First-principles data

r²SCAN and r²SCAN+rVV10 gives La₃BiS₆ (R3̄) an optical dielectric constant of 6.27, an ε_ion of 11.1, a RI of 2.50, a Δn of 0.097, a below-gap reflectance of 0.184 and an optical polarizability of 44.7 Å³ per formula unit.
DFT-r2SCAN gives SrGa₃Al₉O₁₉ (P6₃/mmc) an optical dielectric constant of 3.28, a RI of 1.81, a Δn of 0.011, a below-gap reflectance of 0.083, an optical polarizability of 31.2 Å³ per formula unit and a highest polar longitudinal optical phonon frequency of 867 cm⁻¹.
r²SCAN and r²SCAN+rVV10 predicts that Ba₂OBr₂ (Ibam) has an optical dielectric constant of 3.31, an ε_ion of 5.33, a RI of 1.82, a Δn of 0.026, a below-gap reflectance of 0.084 and an optical polarizability of 16.1 Å³ per formula unit.
DFT-r2SCAN predicts that Li₃Al(BO₃)₂ (P1̄) has an optical dielectric constant of 2.53, an ε_ion of 3.44, a RI of 1.59, a Δn of 0.058, a below-gap reflectance of 0.052 and an optical polarizability of 9.20 Å³ per formula unit.
r²SCAN+U and PBEsol+U gives Sr₃Ti₂MoO₉ (C2/m) an optical dielectric constant of 7.07, an ε_ion of 70.5, a RI of 2.66, a Δn of 0.035, a below-gap reflectance of 0.205 and an optical polarizability of 29.5 Å³ per formula unit.
DFT-r2SCAN gives Ga3AsS3 (Cm) an optical dielectric constant of 6.55, an ε_ion of 3.58, a RI of 2.56, a Δn of 0.099, a below-gap reflectance of 0.192 and an optical polarizability of 24.5 Å³ per formula unit.
r²SCAN+U and HSE06 predicts that GaCrTaO₆ (P4₂nm) (remark: has imaginary modes) has an optical dielectric constant of 5.83, a RI of 2.41, a Δn of 0.015, a below-gap reflectance of 0.172, an optical polarizability of 13.7 Å³ per formula unit and a highest polar longitudinal optical phonon frequency of 840 cm⁻¹.
DFT-r2SCAN gives SrIn2O4 (Pnma) an optical dielectric constant of 4.19, an ε_ion of 9.09, a RI of 2.05, a Δn of 0.047, a below-gap reflectance of 0.118 and an optical polarizability of 11.4 Å³ per formula unit.
r²SCAN+U and HSE06 predicts that BaNi(SO₄)₂ (C2/m) has an optical dielectric constant of 2.64, an ε_ion of 5.18, a RI of 1.62, a Δn of 0.042, a below-gap reflectance of 0.057 and an optical polarizability of 13.8 Å³ per formula unit.
DFT-PBEsol gives Gd₃InO₆ (R3̄) an optical dielectric constant of 4.47, an ε_ion of 9.05, a RI of 2.11, a Δn of 0.039, a below-gap reflectance of 0.128 and an optical polarizability of 19.0 Å³ per formula unit.
DFT-HSE06 predicts that MgGa₂Te₂Se₂ (P1) has an optical dielectric constant of 6.64, a RI of 2.58, a Δn of 0.109, a below-gap reflectance of 0.194 and an optical polarizability of 31.1 Å³ per formula unit.
DFT-r2SCAN gives SrHfO₃ (P4/mbm) an optical dielectric constant of 4.08, an ε_ion of 55.4, a RI of 2.02, a Δn of 0.014, a below-gap reflectance of 0.114 and an optical polarizability of 8.30 Å³ per formula unit.
r²SCAN and HSE06 predicts that pyrochlore Eu₂Sn₂O₇ has an optical dielectric constant of 4.02, an ε_ion of 9.84, a RI of 2.01, a Δn of 0.000, a below-gap reflectance of 0.112 and an optical polarizability of 17.4 Å³ per formula unit.
DFT-r2SCAN gives Mg6CdZnO8 (P4/mmm) an optical dielectric constant of 3.51, an ε_ion of 11.0, a RI of 1.87, a Δn of 0.008, a below-gap reflectance of 0.092 and an optical polarizability of 17.4 Å³ per formula unit.
r²SCAN and r²SCAN+rVV10 predicts that Ba2SnS4 (P21/c) has an optical dielectric constant of 4.96, an ε_ion of 7.53, a RI of 2.23, a Δn of 0.041, a below-gap reflectance of 0.144 and an optical polarizability of 27.3 Å³ per formula unit.
DFT-HSE06 predicts that MgHgSe2 (P3m1) has an optical dielectric constant of 6.35, a RI of 2.52, a Δn of 0.088, a below-gap reflectance of 0.186 and an optical polarizability of 16.8 Å³ per formula unit.
DFT-HSE06 predicts that CdS (P63mc) has an optical dielectric constant of 5.14, a RI of 2.27, a Δn of 0.004, a below-gap reflectance of 0.150 and an optical polarizability of 6.93 Å³ per formula unit. Experimentally, CdS (hexagonal, P63mc) has a size of the birefringence of 0.023 (at 589 nm). Experimentally, CdS (phase not stated) has a refractive index of 2.5 (average). Experimentally, CdS (wurtzite, P63mc) has an electronic permittivity of 5.32 (298 K).
DFT-HSE06 gives Dy₂W₃O₁₂ (C2/c) an optical dielectric constant of 3.71, a RI of 1.93, a Δn of 0.040, a below-gap reflectance of 0.100 and an optical polarizability of 25.8 Å³ per formula unit.
r²SCAN+U and HSE06 gives Fe2(SO4)3 (R-3) an optical dielectric constant of 3.07, an ε_ion of 6.12, a RI of 1.75, a Δn of 0.004, a below-gap reflectance of 0.075 and an optical polarizability of 21.5 Å³ per formula unit. In the lab, it shows a refractive index of 1.775 (powder, at 589 nm).
DFT-HSE06 gives 6H-Ba₃Cr₂MoO₉ an optical dielectric constant of 5.26, a RI of 2.29, a Δn of 0.073, a below-gap reflectance of 0.154 and an optical polarizability of 27.6 Å³ per formula unit.
DFT-r2SCAN gives Cs₂NaAl₃F₁₂ (R3̄m) an optical dielectric constant of 2.02, an ε_ion of 5.03, a RI of 1.42, a Δn of 0.005, a below-gap reflectance of 0.030 and an optical polarizability of 15.8 Å³ per formula unit.
DFT-r2SCAN predicts that InAl₂P₃ (Cc) has an optical dielectric constant of 8.02, an ε_ion of 2.48, a RI of 2.83, a Δn of 0.023, a below-gap reflectance of 0.229 and an optical polarizability of 22.2 Å³ per formula unit.
DFT-r2SCAN gives Mg₂ZrO₄ (C2/m) an optical dielectric constant of 3.29, an ε_ion of 11.1, a RI of 1.81, a Δn of 0.203, a below-gap reflectance of 0.084 and an optical polarizability of 9.33 Å³ per formula unit.
DFT-HSE06 predicts that Gd₂Mo₃O₁₂ (C2/c) has an optical dielectric constant of 3.88, a RI of 1.97, a Δn of 0.049, a below-gap reflectance of 0.107 and an optical polarizability of 27.3 Å³ per formula unit. In the lab, Gd2Mo3O12 (phase not stated) shows a refractive index of 1.8145 (single crystal, at 1064 nm, middle principal value).
r²SCAN and r²SCAN+rVV10 predicts that C₂H₃CuN₄ (P2₁/c) has an optical dielectric constant of 3.59, an ε_ion of 0.83, a RI of 1.90, a Δn of 0.297, a below-gap reflectance of 0.096 and an optical polarizability of 10.0 Å³ per formula unit.
DFT-r2SCAN gives RbNaMgP₂O₇ (Cmc2₁) (remark: has imaginary modes) an optical dielectric constant of 2.18, a RI of 1.48, a Δn of 0.018, a below-gap reflectance of 0.037, an optical polarizability of 12.5 Å³ per formula unit and a highest polar longitudinal optical phonon frequency of 1246 cm⁻¹.
r²SCAN and r²SCAN+rVV10 predicts that CLYC (Cs₂LiYCl₆) has an optical dielectric constant of 2.87, an ε_ion of 5.48, a RI of 1.69, a Δn of 0.000, a below-gap reflectance of 0.066 and an optical polarizability of 25.6 Å³ per formula unit. In the lab, it shows a refractive index of 1.81 (at 305 nm).
DFT-r2SCAN predicts that Sr₄AlNbO₈ (P2₁/c) has an optical dielectric constant of 3.64, an ε_ion of 25.0, a RI of 1.91, a Δn of 0.027, a below-gap reflectance of 0.097 and an optical polarizability of 22.8 Å³ per formula unit.
r²SCAN and r²SCAN+rVV10 predicts that ZnIn₄P₄S (R3m) has an optical dielectric constant of 8.71, an ε_ion of 3.43, a RI of 2.95, a Δn of 0.041, a below-gap reflectance of 0.244 and an optical polarizability of 42.0 Å³ per formula unit.
DFT-HSE06 gives Zr3SnO8 (I-42m) an optical dielectric constant of 4.62, a RI of 2.15, a Δn of 0.093, a below-gap reflectance of 0.133 and an optical polarizability of 17.9 Å³ per formula unit.
DFT-HSE06 predicts that Ba5Os3O15Cl (P63cm) has an optical dielectric constant of 3.59, a RI of 1.89, a Δn of 0.056, a below-gap reflectance of 0.096 and an optical polarizability of 45.1 Å³ per formula unit.
DFT-r2SCAN gives orthorhombic Tb₂TiO₅ an optical dielectric constant of 4.17, an ε_ion of 10.7, a RI of 2.04, a Δn of 0.037, a below-gap reflectance of 0.117 and an optical polarizability of 13.3 Å³ per formula unit.